compound  space group  case  experiment  theory  V/N [A^3/atom]
LaSH  P-6m2, hexagonal  pressure: 12 GPa  -  DFT (LDA)  15.5
AlSr3O4F  I4/mcm, tetragonal  -  -  SevenNet-l3i5 (machine-learned potential)  14.6
C24H12  P21/c  at 4 GPa  C24H12 (P21/c) at ambient pressure: volume = 9.85 Å³/atom (diffraction)  rVV10  8.1
AgTmTe2  R-3m, rhombohedral  -  -  MACE-MPA-0 (machine-learned potential)  29.3